Computed values

Calculations on Cs2KSb in No. 216 with Slack's formula on r2SCAN+rVV10's elastic constants yield a κL (Slack, 300 K) of 1.2 W m-1 K-1.

Calculations on Ca2O4V in No. 64 with r2SCAN+U+rVV10 yield a maximum atomic magnetic moment μ_max of 0.76 μ_B, a saturation magnetisation μ_0M_s of 0.00 T and an energy advantage of parallel spin alignment over the best alternative arrangement of -1 meV per magnetic atom.

Calculations on As2MnO2Th2 in No. 115 with r2SCAN linear response yield a linear-response magnon bandwidth W of 49 meV, a paramagnetic Curie temperature θp from linear-response theory of -507 K and a spin-wave velocity (linear response) of 18.4 km/s.

With PBEsol with the coupling to phonons, we obtain for NiAs-type titanium monoantimonide a Sommerfeld constant γ of 6.07 mJ/(mol K²).

Calculations on MoBe4C3 in R-3m with r2SCAN yield a net magnetic moment μ of 0.00 μ_B/atom.

Calculations on AgF8Sn in No. 15 with r2SCAN yield a maximum atomic magnetic moment μ_max of 0.39 μ_B, a saturation magnetisation μ_0M_s of 0.00 T and an energy advantage of parallel spin alignment over the best alternative arrangement of -2 meV per magnetic atom.

With PBE, we obtain for Be2Ni4Si2Ta3 in No. 71 a mass density of 10.27 g/cm^3, a cohesive energy (E_coh) of 5.90 eV atom⁻¹ and a DOS at the Fermi level of 0.54 per eV per atom.

With r2SCAN+U, we obtain for BrCoI5Zr in No. 12 a maximum atomic magnetic moment μ_max of 2.58 μ_B, a saturation magnetisation μ_0M_s of 0.00 T and an energy advantage of parallel spin alignment over the best alternative arrangement of -5 meV per magnetic atom.

Calculations on CaAl2Si2-type BaMg2As2 in P-3m1 with HSE06 yield a calculated smallest valence-to-conduction band separation at the same k-point of 2.18 eV and a mass density of 4.13 g/cm^3.

Calculations on MgNbRh2 in No. 225 with r2SCAN yield a cell volume per atom of 15.3 Å^3/atom.

Calculations on Li2In2GeSe6 in Cc (gap: G0W0, wavelength: 589, thickness: 500) with r2SCAN+rVV10 with independent particles and G0W0's gap, where absorption reaches 1 per μm (remark: 0.54 eV above the gap) yield an absorption onset (α = 1 μm⁻¹) of 3.26 eV.

Calculations on Ba2MnO6Rh in No. 12 with r2SCAN+U yield a cell volume per atom of 14.3 Å^3/atom.

With r2SCAN+U+rVV10, we obtain for manganese(III) oxide in No. 60 a cell volume per atom of 9.9 Å^3/atom. In experiments on Mn2O3 (Ia-3), the volume is 10.43 Å³/atom (diffraction).

With r2SCAN, we obtain for TaRhSb in Pnma a formation energy from the elements of -0.22 eV atom⁻¹.

Calculations on Mn5Rh7Sb2 in No. 166 with r2SCAN+rVV10 yield a net magnetic moment μ of 1.71 μ_B/atom.

With r2SCAN+rVV10, we obtain for NaCaBiO3 in P31 a cell volume per atom of 14.4 Å^3/atom.

With PBEsol, we obtain for La2PtSe4 in No. 122 a net magnetic moment μ of 0.00 μ_B/atom.

Calculations on TlNi2Se2 in I4/mmm with r2SCAN yield a maximum atomic magnetic moment μ_max of 0.78 μ_B, a saturation magnetisation μ_0M_s of 0.00 T, an abs((N_↑ − N_↓)/(N_↑ + N_↓)) at EF of 0.0 % and an energy advantage of parallel spin alignment over the best alternative arrangement of -9 meV per magnetic atom.

With r2SCAN, we obtain for CoFe3O6 in No. 33 a net magnetic moment μ of 0.00 μ_B/atom.

Calculations on carbonyl sulfide in No. 160 with r2SCAN yield a net magnetic moment μ of 0.00 μ_B/atom.

Calculations on Cs4Fe4O7Cl2 in P-3 with PBE yield a maximum atomic magnetic moment μ_max of 3.14 μ_B, a saturation magnetisation μ_0M_s of 0.00 T and an energy advantage of parallel spin alignment over the best alternative arrangement of -669 meV per magnetic atom.

With r2SCAN, we obtain for GeLaZr in No. 139 a maximum atomic magnetic moment μ_max of 0.52 μ_B, a saturation magnetisation μ_0M_s of 0.24 T, an abs((N_↑ − N_↓)/(N_↑ + N_↓)) at EF of 16 % and an energy advantage of parallel spin alignment over the best alternative arrangement of 20 meV per magnetic atom.

Calculations on BiLaS3 in No. 62 with HSE06+D3 yield a net magnetic moment μ of 0.00 μ_B/atom.

Calculations on CaSiB2O6 in P1 with r2SCAN yield a cell volume per atom of 9.9 Å^3/atom.

With r2SCAN+U, we obtain for Cr7O12W in No. 148 a cell volume per atom of 10.0 Å^3/atom.

With r2SCAN, we obtain for MgZr in No. 187 a mass density of 4.30 g/cm^3, a signed distance to the hull of all other phases (positive above) of 88 meV atom⁻¹, a cohesive energy (E_coh) of 3.61 eV atom⁻¹ and a DOS at the Fermi level of 0.55 per eV per atom.

Calculations on BBaFeO4 in No. 149 with r2SCAN+U yield a maximum atomic magnetic moment μ_max of 3.70 μ_B, a saturation magnetisation μ_0M_s of 0.00 T and an energy advantage of parallel spin alignment over the best alternative arrangement of -105.4 meV per magnetic atom.

Calculations on CoH4Sc in No. 63 (spin polarization neglected) with r2SCAN yield a cell volume per atom of 7.0 Å^3/atom.

Calculations on Ag2F20Rb4Ti3 in No. 119 with r2SCAN+U yield a cell volume per atom of 20.4 Å^3/atom.

Calculations on Rb2AgIrBr6 in I4/m with HSEsol yield a calculated smallest valence-to-conduction band separation at the same k-point of 2.24 eV, a calculated energy gap including spin-orbit interaction of 2.00 eV, a mass density of 5.47 g/cm^3 and a signed distance to the hull of all other phases (positive above) of 31 meV atom⁻¹.

With r2SCAN+D4, we obtain for N2S3O2 in C2/c a cell volume per atom of 17.0 Å^3/atom.

With HSE06, we obtain for BCuS2 in No. 115 a calculated smallest valence-to-conduction band separation at the same k-point of 1.88 eV. In the lab, BCuS2 (I-42d) shows an optical gap of 3.61 eV (at an unstated temperature, by diffuse reflectance, on a powder).